Computed values

Q: What does HISS+SOC give for SrCaAuSb (space group F-43m)?
A: The calculated smallest direct gap is 0.529 eV.

Task: estimate the BEEF-vdW result for LaOI (space group #129).
Answer: calculated smallest direct gap 3.171 eV
In experiments on it, the band gap is 4.82 eV (powder, diffuse reflectance).